First-principles data

* tetragonal germanium oxide (GeO2) (I-4, #82): PBEsol computed band gap 3.7 eV [experiment: GeO2 (rutile, P42/mnm): band gap = 4.6 eV (single crystal, spectroscopic ellipsometry)]
* monoclinic K2CoF2Br2 (C2/m, #12), +2% biaxial strain parallel to (001): r²SCAN+rVV10 (remark: doubtful: the cell isn't fully relaxed) volume 22 Å³ per atom
* cubic PtAg3 (Pm-3m, #221), under biaxial strain of +2% in the (111) plane, other dimensions fixed: r²SCAN+SOC density of states within about 0.2 eV of the Fermi level 0.303 states/eV per atom, mean Fermi velocity 8.940 10⁵ m/s, energy relative to the unstrained cell 11.88 meV/atom, mean in-plane stress, positive in tension 5.381 GPa
* tetragonal LaTeCl (P4/nmm, #129): MS1 computed band gap 1.0 eV
* tetragonal DyMn2GeSi (I4mm, #107): r²SCAN net magnetic moment 1.8 μB per atom
* tetragonal CsCaP (P4/nmm, #129), +0.5% biaxial strain parallel to (001): r²SCAN strain normal to the (001) plane -0.422 %
* triclinic ordered HfCl2I0.5Br1.5 (P1, #1): r²SCAN+D3(BJ) highest zone-centre vibration of the computed cell 298.9 cm⁻¹, energy of mixing from HfCl2Br2 and HfCl2I2 in the P2/c structure 2.064 meV/atom
* cubic BaSrMgMoO6 (F-43m, #216), pressure: 15 GPa: r²SCAN lattice constant a 7.771 Å, density 6.244 g/cm³, mean distance to the nearest neighbour 2.073 Å, shortest distance from Mo to its first shell of neighbours 1.891 Å, longest distance from Mo to its first shell of neighbours 1.891 Å, change in volume -8.411 %
* rhombohedral AuCoO2 (R-3m, #166): r²SCAN elastic constant C33 465.8 GPa, elastic constant C44 39.27 GPa, Poisson's ratio (Hill average) 0.344, longitudinal speed of sound in a polycrystal 5.371 km/s, transverse speed of sound in a polycrystal 2.617 km/s, elastic Debye temperature 393.8 K
* tetragonal Hf2Ti2O (P4/mmm, #123), cell parameters taken from Hf2Zr2O: PBEsol density of states within about 0.2 eV of the Fermi level 0.878 states/eV per atom
* cubic TiAuGa (F-43m, #216), -2.4% biaxial strain parallel to (001): MACE-MPA-0 (machine-learned potential) energy relative to the unstrained cell 3.984 meV/atom, mean in-plane stress, positive in tension -1.301 GPa
* Ag2Al2Se3Te (C2): DD-r²SCANH computed smallest direct gap 2.552 eV
* cubic ZrAgPdAl (F-43m, #216): PBEsol bulk modulus 147 GPa
* orthorhombic MoPt2 (Immm, #71), uniaxial strain ∥ [010]: -1%: HSE06 volume 15 Å³ per atom [experiment: unstrained MoPt2 (Immm): volume = 14.77 Å³/atom (diffraction)]
* L21 Co2FeSn: HSE06 computed band gap 0.0 eV
* tetragonal Cs5CuO2Te (P4/mmm, #123), pressure: 1 GPa: PBEsol volume 35 Å³ per atom
* tetragonal NiPt2Co (P4/mmm, #123): r²SCAN volume 13 Å³ per atom
* tetragonal Lu2MoO6 (I-42m, #121): r²SCAN (remark: doubtful) hole mass (harmonic mean over directions) 2.097 m_e
* orthorhombic AlB2PAs2 (Imm2, #44), pressure: 5 GPa: TASK computed band gap 1.2 eV
* orthorhombic CaSe3 (Aea2, #41): ωB97X computed band gap 5.6 eV
* tetragonal Zr5Ni3 (P4/mmm, #123): PBEsol lowest optical phonon at the zone centre (negative if imaginary) 51.69 cm⁻¹
* trigonal Ge6SSeTe4 (P3m1, #156): HSE06 computed smallest direct gap 1.125 eV
* SrZrSO6 (P312), +1.2% shear strain between [11-20] and [0001]: r²SCAN mean distance to the nearest neighbour 1.820 Å, shortest distance from Zr to its first shell of neighbours 2.087 Å, longest distance from Zr to its first shell of neighbours 2.089 Å
* cubic ordered PdGe0.5Si0.5 (Fm-3m, #225): LDA formation energy -0.3 eV per atom